Compound, Space group, Case, Theory, Remark, Result, experiment
B1 ZrN, -, -, PBEsol, -, DOS near EF (about ±0.4 eV) 0.326 states/eV per atom; Voigt–Reuss–Hill shear modulus 159.4 GPa; aggregate Young's modulus Y (VRH) 399.6 GPa; elastic tensor component C11 579.5 GPa; elastic tensor component C12 115.3 GPa; elastic tensor component C44 123.5 GPa, "shear modulus 157 GPa (cubic rocksalt), Young's modulus 500 GPa (cubic), C11 471 GPa (295 K, neutron scattering), C12 88 GPa (295 K, neutron scattering), C44 138 GPa (295 K, neutron scattering)"
fcc La, Fm-3m, -, PBEsol, -, DOS near EF (about ±0.4 eV) 1.622 states/eV per atom; ω_max(Γ) of the simulation cell 101.5 cm^-1, -
B2 YTl, -, -, LDA, -, DOS near EF (about ±0.4 eV) 0.662 states/eV per atom, -
TaNbC, P-3m1, 2/2 superlattice, PBEsol, -, DOS near EF (about ±0.4 eV) 0.400 states/eV per atom; Voigt–Reuss–Hill shear modulus 115.5 GPa; aggregate Young's modulus Y (VRH) 300.7 GPa; elastic tensor component C11 462.7 GPa; elastic tensor component C12 159.2 GPa; elastic tensor component C13 138.1 GPa, -
V, Im-3m, -, LDA, -, DOS near EF (about ±0.4 eV) 1.562 states/eV per atom, -
BaCd, R-3m, -, LDA, -, DOS near EF (about ±0.4 eV) 0.785 states/eV per atom, -
Pt, -, -, r2SCAN, "doubtful: the average over energy may be far from the value at the Fermi level itself, and can even change the other way", DOS near EF (about ±0.4 eV) 1.464 states/eV per atom, -
TaTiAl6, Cmmm, -, PBE, -, DOS near EF (about ±0.4 eV) 0.311 states/eV per atom; enthalpy of mixing ΔH_mix from the I4/mmm end members TiAl3 and TaAl3 -7.674 meV per atom, -
Mo, -, -, LDA, -, DOS near EF (about ±0.4 eV) 0.655 states/eV per atom; Drude plasma energy ħω_p averaged over directions 8.902 eV; directionally averaged resistivity–mean free path product 5.794 10⁻¹⁶ Ω m², "plasma energy 7.46 eV (by Drude fit to optical constants); Mo (Im-3m): product of resistivity and mean free path 7.7 10⁻¹⁶ Ω m² (film, 295 K, by Fuchs' model, Fuchs-Sondheimer fit of resistivity against thickness)"
LaPb3, Pm-3m, -, PBE, -, DOS near EF (about ±0.4 eV) 0.636 states/eV per atom, -
Y3AgIr2, P-3m1, -, PBEsol, -, DOS near EF (about ±0.4 eV) 0.461 states/eV per atom; Voigt–Reuss–Hill shear modulus 45.10 GPa; aggregate Young's modulus Y (VRH) 120.2 GPa; ω_max(Γ) of the simulation cell 192.9 cm^-1; enthalpy of mixing ΔH_mix from the Pm-3m end members YIr and YAg -46.32 meV per atom; Poisson's ratio (Hill) 0.333, -
TiIn2, P4/mmm, -, LDA, -, DOS near EF (about ±0.4 eV) 0.938 states/eV per atom; spin polarization ratio near the Fermi energy 0.41 %; largest local magnetic moment (spin contribution) 0.209 μB, -
Ba, Fm-3m, -, r2SCAN, -, DOS near EF (about ±0.4 eV) 1.661 states/eV per atom, -
ZrTa3C4, Pm-3m, -, PBEsol, -, DOS near EF (about ±0.4 eV) 0.299 states/eV per atom; Voigt–Reuss–Hill shear modulus 225.6 GPa; aggregate Young's modulus Y (VRH) 547.2 GPa; ω_max(Γ) of the simulation cell 664.7 cm^-1; Poisson's ratio (Hill) 0.213; vL (polycrystal) 7.036 km s⁻¹, -
NiGa, R-3m, -, PBEsol, -, DOS near EF (about ±0.4 eV) 0.446 states/eV per atom; ω_max(Γ) of the simulation cell 225.2 cm^-1, -
Sr5Pb3, I4/mmm, -, SCAN, doubtful, DOS near EF (about ±0.4 eV) 0.587 states/eV per atom, -